First-principles data

With r2SCAN, we obtain for Ti2NbVO8 in Imm2 a lattice parameter along the a axis of 6.511 Å, a lattice parameter b of 6.582 Å, a cell parameter along the c axis of 6.018 Å, a mass per unit volume of 4.733 g/cm³, a mean distance to the closest neighbouring atom of 1.918 Å and a minimum interatomic distance of 1.887 Å.

With r2SCAN, we obtain for Ca5TaN4F2 in Amm2 a lattice parameter along the a axis of 6.993 Å, a lattice parameter b of 9.608 Å and a cell parameter along the c axis of 5.785 Å.

With r2SCAN, we obtain for PdAg2F5 in P-1 a lattice parameter along the a axis of 5.470 Å, a lattice parameter b of 6.101 Å and a cell parameter along the c axis of 8.274 Å.

With HSE06, we obtain for an iodine-for-sulfur substitution (site 4 of 4) in wurtz-kesterite Ag2ZnSiS4 (1 in 16) a lattice parameter along the a axis of 6.427 Å, a lattice parameter b of 6.715 Å, a cell parameter along the c axis of 10.32 Å, a ⟨d⟩ from the doped site to its 4 NNs of 2.869 Å and a change in cell volume per atom of 3.720 %.

With HSE06, we obtain for Cd2SiO4 in Fddd a lattice parameter along the a axis of 6.048 Å, a lattice parameter b of 9.883 Å, a cell parameter along the c axis of 11.81 Å, a mass per unit volume of 5.965 g/cm³, a mean distance to the closest neighbouring atom of 1.796 Å and a minimum interatomic distance of 1.638 Å. In the lab, it shows a = 6.011 Å (single crystal, single-crystal X-ray diffraction, on the paper's own axes).

With r2SCAN, we obtain for Zn substituting for C (2-fold site) in Mg2C3 in Pnnm (1 in 24) a lattice parameter along the a axis of 5.284 Å, a lattice parameter b of 6.693 Å, a cell parameter along the c axis of 3.659 Å, a ⟨d⟩ from the doped site to its 2 NNs of 1.820 Å and a change in cell volume per atom of 3.302 %.

With PBEsol, we obtain for FeCoAu4 in Pm a lattice parameter along the a axis of 3.785 Å, a lattice parameter b of 4.055 Å, a cell parameter along the c axis of 6.268 Å, a mass per unit volume of 16.35 g/cm³, a mean distance to the closest neighbouring atom of 2.626 Å and a mean Au–neighbor distance (12 nearest neighbors) of 2.805 Å.

With r2SCAN, we obtain for hexagonal ZrO a lattice parameter along the a axis of 5.284 Å, a cell parameter along the c axis of 3.193 Å, a mass per unit volume of 6.918 g/cm³, a mean distance to the closest neighbouring atom of 2.184 Å and a minimum interatomic distance of 2.144 Å.

With PBEsol, we obtain for a phosphorus-for-tellurium substitution (site 2 of 2) in LiHTe in Pmc21 (12.5% P) (remark: doubtful) a lattice parameter along the a axis of 6.685 Å, a lattice parameter b of 4.389 Å and a change in cell volume per atom of -6.542 %.

With r2SCAN, we obtain for Si substituting for Sb in SnSb3 in R-3m (1 in 24) a lattice parameter along the a axis of 8.586 Å, a cell parameter along the c axis of 11.40 Å, a ⟨d⟩ from the doped site to its 6 NNs of 2.990 Å and a change in cell volume per atom of -2.175 %.

With r2SCAN, we obtain for a magnesium-for-cadmium substitution in CdIn2O4 in I41/amd (1 in 4) a lattice parameter along the a axis of 6.461 Å, a cell parameter along the c axis of 9.144 Å, a ⟨d⟩ from the doped site to its 4 NNs of 2.062 Å and a change in cell volume per atom of -1.985 %.

Calculations on a lead-for-silicon substitution (site 2 of 3) in a sheet of ordered Ge0.4Si0.6C (1 in 12) with r2SCAN yield a lattice parameter along the a axis of 2.925 Å, a lattice parameter b of 2.991 Å, a distance between the outermost atomic planes of 10.85 Å, a ⟨d⟩ from the doped site to its 4 NNs of 2.154 Å and an areal strain based on area per atom of 1.644 %.